Computed values

HSE06 gives monoclinic MgLa<sub>2</sub>Y in C2/m, No. 12 a density of states within about 0.4 eV of the Fermi level of 0.994 states/eV per atom.

vdW-DF2 predicts that the (10-10) surface of CaZnIn in P-62m (6.3 Å film) (remark: doubtful: it includes the strain energy of another functional's geometry) has a surface energy of 0.60 J/m².

MACE-MPA-0 (machine-learned potential) gives Nb on the Ta site (10-fold site) in tetragonal Ta<sub>2</sub>Ni<sub>3</sub> in P4/nmm, No. 129 (1 of 16 replaced) a substitution energy of 0.19 eV.

MACE-MPA-0 (machine-learned potential) gives a neutral N vacancy in LaZrN2 in R-3m (28-atom cell, from the pure elements) a defect formation energy of 3.35 eV.

r2SCAN+D3(BJ) predicts that GaS in Cmcm has a calculated band gap of 1.88 eV. As measured, GaS (β) has a band gap of 2.5 eV (indirect).

MACE-MPA-0 (machine-learned potential) predicts that the monoclinic CoCu<sub>2</sub>Al<sub>4</sub> (001) surface in C2/m, No. 12 (8.0-Å-thick slab) has a surface energy of 0.96 J/m².

GAM predicts that the orthorhombic Mn<sub>2</sub>ZrWO<sub>8</sub> (100) surface in Cmmm, No. 65 (9.7-Å-thick slab) (remark: not the ground state) has a work function of 5.76 eV.

LDA gives tetragonal MgScHfFe in P4mm, No. 99 (remark: doubtful: it includes the strain energy of another functional's geometry) an energy of formation of -0.15 eV per atom.

PBEsol gives As on the Se site (site 1 of 3) in rhombohedral Cd<sub>7</sub>Se<sub>3</sub>Te<sub>4</sub> in R3m, No. 160 (1 of 9 replaced) (remark: doubtful) a net spin moment of the cell of 0.280 μB and a largest spin moment on one atom of 0.034 μB.

LDA predicts that a sheet of Al2Si2P3Br3 in P31m (2 layers) has a calculated band gap of 2.24 eV.

PBEsol gives tetragonal Sr<sub>2</sub>Ni<sub>4</sub>SnSb<sub>3</sub> in P-4m2, No. 115 a density of states within about 0.4 eV of the Fermi level of 0.586 states/eV per atom.

PBEsol predicts that Bi substituting for Pb in SrPbSe2 in P4/mmm (1 in 8) (remark: doubtful) has a net spin moment of the cell of 0.250 μB and a largest spin moment on one atom of 0.078 μB.

TASK predicts that the alpha-lithium magnesium nitride (110) surface in F-43m, No. 216 (8.8-Å-thick slab) has an ionization potential of 3.88 eV.

r2SCAN gives tetragonal PdAg<sub>8</sub> in I4/mmm, No. 139 an energy of formation of -0.04 eV per atom.

vdW-DF2 predicts that a (100) film of Sc5SbSe5 (about 12 Å thick (on the ordered crystal's own axes)) has a density of states within about 0.2 eV of the Fermi level of 0.535 states/eV per atom.

HISS predicts that the (10-10) surface of Nb4V2Mo3 in P-3m1 (11.6 Å film) has a density of states within about 0.2 eV of the Fermi level of 0.751 states/eV per atom.

r2SCAN gives a neutral vacancy on the Si sublattice (site 1 of 8) in monoclinic Zr<sub>2</sub>Ti<sub>5</sub>NiSi<sub>8</sub> in Pm, No. 6 (32-atom simulation cell) a mean outward shift of the defect site's first shell of neighbours of 0.129 Å and a largest shift of a host atom of 1.001 Å.

PBEsol predicts that Sn2GeTe2Se2 in C2/m has a longitudinal speed of sound in a polycrystal of 3.254 km/s, a transverse speed of sound in a polycrystal of 1.456 km/s and an elastic Debye temperature of 162.4 K.

r2SCAN gives a neutral Co-on-Au antisite in ZrCo4Au in F-43m (24-atom cell) a mean outward shift of the defect site's first shell of neighbours of -0.029 Å and a largest shift of a host atom of 0.041 Å.

HSE06 gives the delafossite cuprous aluminate (11-20) surface in R-3m, No. 166 (5.7-Å-thick slab) a calculated smallest direct gap of 3.006 eV.

HSE06 predicts that trigonal Au<sub>5</sub>InSn<sub>6</sub> in P-3m1, No. 164 has a density of states within about 0.4 eV of the Fermi level of 0.292 states/eV per atom.

LDA gives the (10-10) surface of HCoO2 in R-3m (6.6 Å film) a work function of 5.33 eV.

N12 gives the monoclinic InSb<sub>3</sub>Se<sub>6</sub> (010) surface in P2<sub>1</sub>/m, No. 11 (6.1-Å-thick slab) a calculated band gap of 0.24 eV.

DD-r2SCANH predicts that P on the S site (site 2 of 2) in trigonal In<sub>5</sub>GaSe<sub>4</sub>S<sub>2</sub> in P3m1, No. 156 (1 of 6 replaced) has a calculated widest gap near the Fermi level of 0.589 eV, a calculated gap between filled and empty levels of 0.502 eV, a net spin moment of the cell of 1 μB and a largest spin moment on one atom of 0.378 μB.

PBEsol predicts that orthorhombic Y<sub>3</sub>Ni in Pnma, No. 62 has a lattice constant a of 6.773 Å, a lattice constant b of 9.468 Å, a lattice constant c of 6.268 Å, a density of 5.378 g/cm³, a mean distance to the nearest neighbour of 2.711 Å and a shortest distance between two atoms of 2.700 Å. In the lab, it shows a = 6.908, b = 9.642, c = 6.355 Å (cementite Fe3C-type orthorhombic, Pnma setting, powder XRD, on the paper's own axes).

rev-vdW-DF2 predicts that a two-dimensional (2D) nanosheet of monoclinic Nb<sub>2</sub>MoSe<sub>6</sub> in C2/m, No. 12 (1 monolayer) has a density of states within about 0.2 eV of the Fermi level of 0.341 states/eV per atom.

r2SCAN gives a neutral vacancy on the Te sublattice (next to 2 Cd and 2 Hg) in monoclinic CdHg<sub>4</sub>Se<sub>3</sub>Te<sub>2</sub> in Cm, No. 8 (30-atom simulation cell) a mean outward shift of the defect site's first shell of neighbours of -0.262 Å and a largest shift of a host atom of 2.321 Å.

PBEsol predicts that Hf on the Sc site in rock salt scandium nitride in Fm-3m, No. 225 (12.5% Hf-doped) has a density of states within about 0.4 eV of the Fermi level of 0.101 states/eV per atom.

PBEsol gives monoclinic Mg<sub>6</sub>Se<sub>4</sub>TeS in Cm, No. 8 a mean electronic relative permittivity of 4.841 and a long-wavelength refractive index (mean over directions) of 2.200.

PBEsol predicts that a (110)-cut slab of ZrTiPd<sub>2</sub> (thickness t ≈ 13 Å (ordered-cell indices), Zn substitution at the outermost Pd sites) has a density of states within about 0.2 eV of the Fermi level of 1.107 states/eV per atom, a spin polarisation near the Fermi level of 10.35 % and a largest spin moment on one atom of 0.941 μB.

PBEsol predicts that the (010) surface of Bi4SeTe5 in C2/m (6.5 Å film) has a work function of 4.24 eV.

PET-OMAD-S (machine-learned potential) predicts that the trigonal InSn<sub>2</sub>Te<sub>3</sub> (11-20) surface in P-3m1, No. 164 (6.6-Å-thick slab) has a surface energy of 0.45 J/m².